1. TaMo$_2$Se$_4$Te$_2$ (#156): r2SCAN+D3(BJ) lattice constant a 3.386 Å, lattice constant c 20.89 Å, ρ$_{calc}$ 7.556 g/cm3, ⟨d$_{NN}$⟩ 2.622 Å
2. NaAuC2 (P4/mmm), +2% biaxial strain in the (001) plane: r2SCAN cell volume per atom 19 Å³ per atom
3. IrPtPdSi$_3$ (#99): PBEsol formation enthalpy -0.3 eV per atom
4. V$_{12}$Cu$_3$Ni (#139): r2SCAN ρ$_{calc}$ 7.027 g/cm3, ⟨d$_{NN}$⟩ 2.470 Å, lattice constant a 4.953 Å, lattice constant c 16.58 Å, ⟨d$_{NN}$⟩ (V site, 12-fold coordination) 2.650 Å
5. PbGe3Si14C2 (Pm): HSE06 calculated band-gap energy 0.3 eV
6. C$_6$F$_4$Cl$_2$ (#14): optB88-vdW CBM effective mass 0.72 m_0
7. UFeGa (#189), +2.4% uniaxial strain along [0001]: PBEsol+SOC (remark: doubtful) net magnetization 0.1 μB per atom
8. LuCuO2 (R-3m): MACE-MPA-0 (machine-learned potential) (remark: without LO-TO splitting) ω$_{max}$(Γ) 624 cm^-1
9. CoRu3Ni3 (Imm2): HSE06 net magnetization 0.9 μB per atom
10. orthorhombic CsPbBr3 (Pnma), -1% biaxial strain in the (010) plane: r2SCAN direction-averaged hole mass m$_h$ (harmonic mean) 1.506 m_0, strain energy E$_s$ 0.672 meV per atom, direction-averaged in-plane stress σ$_{ip}$ (positive for tension) -0.239 GPa; vs experimental value: unstrained CsPbBr3 (Pnma): hole mass = 0.24 m_e (single crystal, angle-resolved photoelectron spectroscopy)
11. gamma-InSe, -1% uniaxial strain along [1-100]: r2SCAN+D3(BJ) calculated band-gap energy 0.9 eV; vs experimental value: unstrained InSe (rhombohedral, R3m): band gap = 1.32 eV (indirect)
12. Ni$_2$CuIn (#123): PBEsol DOS within ~0.2 eV of E$_F$ 0.342 states/eV per atom
13. P2-NaCoO2 (P63/mmc), +4.5% shear strain between [1-100] and [0001]: HSE06 ⟨d$_{NN}$⟩ 2.005 Å, shortest Co–X distance (X in the first shell) 1.917 Å, longest Co bond length in the first coordination shell 1.932 Å
14. LuAlB$_2$O$_6$ (#148), +0.8% biaxial strain in the (0001) plane: PBEsol calculated E$_g$ (direct) 5.744 eV
15. Rb$_2$TlPO$_4$ (#44), on the lattice of K2TlPO4: PBEsol lowest photon energy hν with α ≥ 10 μm⁻¹ 4.181 eV, 589 nm reflectivity 10.74 %, n at 589 nm 1.975, Im(ñ) at 589 nm 0.000, n at 193 nm 1.860, Im(ñ) at 193 nm 1.065
16. RbAgF6 (R-3m): rSCAN calculated band-gap energy 2.1 eV